Computed values

We ran optB88-vdW on a two-dimensional structure of MoVS4 (space group Pmma) (2-layer stack) and found that its D(E) averaged from about 0.2 eV below to about 0.2 eV above E_F is 0.558 states/eV per atom.
When nitrogen substituting for carbon (NC) (site 5 of 6) in ZrNb3Si2C6 (space group P3m1) (x_N = 16.7%) is calculated with r²SCAN, the lattice parameter a is 3.290 angstrom, the c lattice constant is 16.70 angstrom, the average distance from the dopant atom to the nearest neighboring atom is 1.782 angstrom and the lattice volume change on a per-atom basis is -1.764 %.
We ran PBE0@PBE on a two-dimensional structure of Hf3ZrSe5S3 and found that its E_vac − E_CBM is 4.45 eV.
When delafossite PdCoO2 (space group R-3m) is calculated with r²SCAN, the D(E) averaged from about 0.4 eV below to about 0.4 eV above E_F is 0.183 states/eV per atom.
When the (110) surface of InBi (space group F-43m) (4.8 Å film) is calculated with PBEsol, the mean nearest-neighbour (NN) spacing is 2.878 angstrom, the film thickness measured between the outermost atomic centers is 3.071 angstrom and the minimum nearest-neighbour distance is 2.878 angstrom.
When a (001) film of FeB (about 8 Å thick, with Ni for the outermost Fe) is calculated with revPBE, the magnetization M is 0.62 μB per atom.
We ran PBEsol on a (0001) slab of β-Sn3N4 (3.4 Å thin film) and found that its mean nearest-neighbour (NN) spacing is 2.017 angstrom, its film thickness measured between the outermost atomic centers is 3.012 angstrom and its minimum nearest-neighbour distance is 2.003 angstrom.
We ran PET-OMat-S (machine-learned potential) on Co3Ni2 (space group C2/m) (remark: without LO-TO splitting) and found that its top zone-centre optical mode is 258 1/cm.
We ran PBEsol on tin substituting for antimony (SnSb) in GaSb (space group Cmc21) (doped with 6.25% tin and biaxially strained by -1% in the (10-10) plane) and found that its lattice parameter a is 4.264 angstrom, its length of lattice vector b is 7.499 angstrom, its c lattice constant is 7.026 angstrom, its average distance from the dopant site to its 4 nearest neighbors is 2.594 angstrom and its lattice volume change on a per-atom basis is -0.168 %.
When the neutral aluminum vacancy (VAl) in LaAlO3 (space group I4/mcm) (calculated in a cell of 40 atoms) is calculated with PBE, the average outward breathing displacement of the defect's nearest neighbours is 0.125 angstrom and the maximum host-atom displacement Δr_max is 0.168 angstrom.
When the neutral sulfur vacancy (VS) (site 3 of 3) in In8Se5S3 (space group Pm) (supercell size: 32 atoms, reference: pure elements) is calculated with PBE+D3 (remark: doubtful: it includes the strain energy of another functional's geometry), the formation energy E_f is 2.47 eV.
When ZnCd3O4 (space group P-43m) is calculated with PBEsol+D3(BJ) (remark: doubtful: it includes the strain energy of another functional's geometry), the enthalpy of mixing ΔH_mix from the F-43m end members ZnO and CdO is 9.524 meV atom⁻¹.
When Hf3Ge2 (space group P4/mbm) is calculated with PBEsol, the lattice parameter a is 7.088 angstrom, the c lattice constant is 3.646 angstrom, the density is 12.34 g/cc, the mean nearest-neighbour (NN) spacing is 2.682 angstrom and the minimum nearest-neighbour distance is 2.614 angstrom. Experiment gives it a = 7.06, c = 3.72 Å (U3Si2 type).
We ran PBEsol+D3 on the neutral gallium vacancy (VGa) (site 2 of 2) in Ga2AlP3 (space group P3m1) (calculated in a cell of 24 atoms) (remark: doubtful) and found that its cell spin magnetic moment is 0.000 μ_B and its largest single-site spin moment (m_max) is 0.000 μ_B.
We ran LDA on MoSeTe (space group P-3m1) (remark: doubtful: it includes the strain energy of another functional's geometry) and found that its formation energy is -0.46 eV/atom.
We ran r²SCAN+rVV10 on a two-dimensional structure of 2H-PbI2 (space group P-3m1) (1L) and found that its ionization potential is 6.62 eV.
We ran RPBE on CrSi2 (space group P6422) and found that its calculated maximum bandgap in the neighbourhood of the Fermi energy is 0.375 eV and its calculated energy separation between the highest filled and lowest empty states is 0.375 eV. Experiment gives it a band gap of 0.35 eV.
When a neutral Ge-on-Te antisite (next to 3 Sb and 3 Te) in GeSb2Te4 (space group R-3m) (28-atom cell) is calculated with r²SCAN, the D(E) averaged from about 0.4 eV below to about 0.4 eV above E_F is 0.391 states/eV per atom.
When SnGeO4 (space group P21/c) is calculated with MACE-MPA-0+D3(BJ) (machine-learned potential), the volume per atom is 10.0 Å3/atom.
We ran r²SCAN+rVV10 on a two-dimensional structure of GeSb2SeTe3 (space group R3m) (1L) (remark: doubtful) and found that its E_vac − E_CBM is 4.80 eV.
When Pb4SSe2Te (space group Pmmm) is calculated with PBE, the volume per atom is 30.5 Å3/atom.
When the (010) surface of Au2O3 (space group Fdd2) (9.6 Å film) is calculated with PBEsol, the calculated energy band gap is 0.22 eV.
When Ba2ZrTiO6 (space group P4/mmm) is calculated with PBE, the calculated energy band gap is 2.29 eV. In the lab, Ba2ZrTiO6 (alloy, Pm-3m) shows a band gap of 3.3 eV (diffuse reflectance).
We ran revPBE on BaSrF4 (space group R-3m) and found that its calculated lowest direct band-gap energy E_dir is 6.876 eV.